Within SOGGA11, Br at the S position (6-fold site) in Nb3S4 (space group P63/m) (12.5% Br) is found to have a density of states within about 0.4 eV of the Fermi energy of 0.381 states/eV per atom. Within PET-OMat-S (machine-learned potential), a neutral Te antisite on the Se site (site 1 of 3) in Cd4Hg2Se3Te3 (space group P3m1) (36-atom cell, from the pure elements) is found to have an E_f of 0.2 eV. ZrFe4SiGe (space group Cmmm) was studied in r²SCAN, where its calculated energy band gap equals 0.0 eV. Experiment gives bulk SrCuSF (P4/nmm) a band gap of 3.1 eV. Within HSE06, SrCuSF (100) (space group P4/nmm) (17.5 Å film) is found to have a calculated min. direct gap of 2.612 eV. Within MACE-MPA-0 (machine-learned potential), the (10-10) surface of Mn2AlO6 (space group P-31m) (12.2 Å film) is found to have a surface formation energy of 1.8 J/m². Within PBEsol, Ru2Pt2NiAl5 (space group P4/mmm) is found to have an arithmetic mean of the Voigt and Reuss shear moduli of 85.43 GPa, an aggregate Young's modulus Y (VRH) of 224.6 GPa, an elastic stiffness constant C11 of 267.6 GPa, an elastic stiffness constant C12 of 162.7 GPa, an elastic stiffness constant C13 of 162.8 GPa and an elastic stiffness constant C33 of 309.3 GPa. Within WC, the (10-10) surface of La2Pd4InAl (space group P-3m1) (3.9 Å film) (remark: doubtful: it includes the strain energy of another functional's geometry) is found to have a surface formation energy of 1.6 J/m². Within PBEsol, BeZn3S4 (space group P-43m) is found to have a highest Γ-point phonon frequency of the simulation cell of 506.8 cm^-1, a Poisson's ratio (Voigt–Reuss–Hill average) of 0.291, an aggregate compressional wave velocity V_P of 5.951 km s⁻¹, a polycrystalline shear wave velocity of 3.233 km s⁻¹ and a Debye temperature from elastic constants of 410.7 K. CaCo4As2 (space group P42/mnm) was studied in MACE-MPA-0 (machine-learned potential), where its arithmetic mean of the Voigt and Reuss shear moduli equals 71.98 GPa, its aggregate Young's modulus Y (VRH) equals 184.0 GPa, its elastic stiffness constant C11 equals 196.9 GPa, its elastic stiffness constant C12 equals 101.8 GPa, its elastic stiffness constant C13 equals 99.71 GPa and its elastic stiffness constant C33 equals 258.2 GPa. Zn at the Ga position (site 2 of 4) in Ga4Al4TeSe7 (space group P3m1) (1 in 16) was studied in LDA (remark: doubtful), where its total magnetic moment per cell equals 0.476 Bohr magnetons and its highest spin magnetic moment among all atomic sites equals 0.071 Bohr magnetons. Pt2Au (100) (space group I4/mmm) (8.4 Å film) was studied in HSE06 (remark: doubtful: it includes the strain energy of another functional's geometry), where its surface formation energy equals 1.7 J/m². A neutral Cs vacancy in Cs2BaSn2Te4 (space group C2/m) (27-atom cell, from the pure elements) was studied in AM05 (remark: doubtful: it includes the strain energy of another functional's geometry), where its E_f equals 2.7 eV. Within r²SCAN, Ga3Al2As2Sb3 (100) (space group I-4m2) (6.3 Å film) (remark: doubtful: the cells may differ in a second way, such as a distortion that only some of them made, so their differences needn't come from the stated change) is found to have a calculated energy band gap of 0.2 eV. Within r2SCAN+D3(BJ)-ATM, a neutral Y interstitial in Y2ZrO5 (space group C2/c) (32-atom cell) is found to have a total magnetic moment per cell of 1 Bohr magnetons and a highest spin magnetic moment among all atomic sites of 0.172 Bohr magnetons. Within HISS, CdSnGe2O6 (001) (space group C2/c) (5.3 Å film) is found to have a calculated min. direct gap of 3.947 eV. Within PET-MAD-S 1.6 (machine-learned potential), Mg2CdZnS3Te (space group Pm) is found to have a K_0 of 55 GPa. Lu substituting for W in tetragonal WO3 (space group P4/ncc) (1 in 8) was studied in BEEF-vdW, where its total magnetic moment per cell equals 3 Bohr magnetons and its highest spin magnetic moment among all atomic sites equals 0.855 Bohr magnetons. PbTe2 (001) (space group Pa-3) (11.4 Å film) was studied in WC, where its electron affinity equals 3.7 eV. TaFeSi (100) (space group Pnma) (6.1 Å film) was studied in r²SCAN, where its density of states within about 0.2 eV of the Fermi energy equals 0.684 states/eV per atom, its spin polarisation near the Fermi level equals 2.21 % and its highest spin magnetic moment among all atomic sites equals 2.863 Bohr magnetons. The (11-20) surface of PtAu2 (space group P-3m1) (5.7 Å film) was studied in r²SCAN, where its calculated energy band gap equals 0.0 eV. LaYMn2Al6 (space group Fm-3m) was studied in PBEsol, where its aggregate compressional wave velocity V_P equals 6.084 km s⁻¹, its polycrystalline shear wave velocity equals 3.463 km s⁻¹ and its Debye temperature from elastic constants equals 431.3 K. Within HSE06, Pd2InSb (001) (space group P21/c) (9.2 Å film) is found to have a density of states within about 0.2 eV of the Fermi energy of 0.295 states/eV per atom. A neutral vacancy on the Ag sublattice (site 2 of 2) in silver mercuric iodide (space group I-4) (35-atom cell, from the pure elements) was studied in MACE-MPA-0+D3(BJ) (machine-learned potential), where its E_f equals 0.3 eV. Within HSE06, Zn at the Si position (site 2 of 3) in beta′-Mg9Si5 (1 in 10) is found to have a substitution energy of 0.9 eV. A neutral vacancy on the H sublattice in trigonal potassium hexahydridosilicate (54-atom cell, from the pure elements) was studied in PET-OMat-S (machine-learned potential), where its E_f equals 0.9 eV. Within optPBE-vdW, Pd2Ga2Al (space group P-3m1) (remark: doubtful: it includes the strain energy of another functional's geometry) is found to have a formation energy from the elements of -0.6 eV atom⁻¹. A neutral vacancy on the As sublattice (site 1 of 3) in In5AlAs3Sb3 (space group Pm) (24-atom cell, from the pure elements) was studied in PBEsol, where its E_f equals 2.0 eV. SrMgCu2Ga2 (space group P-3m1) was studied in PET-MAD-S 1.6 (machine-learned potential), where its lowest optical-branch frequency at the BZ center (negative for an imaginary mode) equals 82.84 cm^-1. Within HSE06, CuFeSb (100) (space group P4/nmm) (7.7 Å film) is found to have a net spin moment of 1.1 μB/atom. Within PBEsol, Ti2VMo2 (0001) (space group R-3m) (13.5 Å film) is found to have an E_vac − E_F of 3.6 eV. Within vdW-DF, VInF3 (space group C2/m) is found to have a net spin moment of 0.5 μB/atom. A neutral Pt antisite on the La site (site 6 of 7) in La7RuPt4 (space group Cm) (36-atom cell) was studied in r²SCAN, where its average displacement of first-nearest-neighbor atoms away from the defect site equals -0.297 Å and its largest displacement magnitude among host-lattice atoms equals 1.067 Å.